At the rev-vdW-DF2 level, Pt3Ti3Ge2C (space group I-4m2, no. 119) shows a V/N of 16.7 Å3/atom.

At the PET-MAD-S 1.6 (machine-learned potential) level, L12 Ir3Ta (pressure: 2 GPa) shows a V/N of 14.8 Å3/atom. As measured, Ir3Ta (Pm-3m) at ambient pressure has a volume of 14.70 Å³/atom (diffraction).

According to vdW-DF-C09, GaLaAgCa (space group F-43m, no. 216) has a V/N of 24.9 Å3/atom.

According to LDA+U, CoSrO6Br (space group P312, no. 149) has a V/N of 11.9 Å3/atom.

At the PET-MAD-S 1.6 (machine-learned potential) level, KRbS (space group F-43m, no. 216) shows a V/N of 36.4 Å3/atom.

At the MACE-MPA-0 (machine-learned potential) level, ZnPbF6 (space group R-3) (+2% uniaxial strain along [1-100]) shows a V/N of 15.7 Å3/atom. Experimentally, unstrained ZnPbF6 (R-3) has a volume of 13.86 Å³/atom (diffraction).

According to PBEsol, Cr3Si-type PtTa3 has a V/N of 16.9 Å3/atom.

According to PBEsol, palladium (Pd) (+0.75% biaxial strain parallel to (111)) has a V/N of 14.7 Å3/atom. In the lab, unstrained Pd (Fm-3m) shows a volume of 14.71 Å³/atom (diffraction).

At the r2SCAN level, Hf4GeSn3 (space group P-43m, no. 215) shows a V/N of 33.0 Å3/atom.

According to r2SCAN, Au7Ni (space group Fm-3m, no. 225) has a V/N of 16.7 Å3/atom.

According to TM, AuV (space group P4/nmm, no. 129) has a V/N of 15.2 Å3/atom.

At the LDA level, ZnRb2Cl2Br2 (space group I4/mmm, no. 139) shows a V/N of 27.8 Å3/atom.

According to PBEsol, AlIrOsHf (space group F-43m, no. 216) has a V/N of 15.2 Å3/atom.

According to r2SCAN, Al3AsSb2 (space group Imm2) (at 3 GPa) has a V/N of 26.0 Å3/atom.

According to r2SCAN, hcp Rh (space group P63/mmc) has a V/N of 13.8 Å3/atom. When Rh (Fm-3m) is measured, the volume is 13.75 Å³/atom (diffraction).

According to LDA, La2PTe (space group R-3m, no. 166) has a V/N of 29.2 Å3/atom.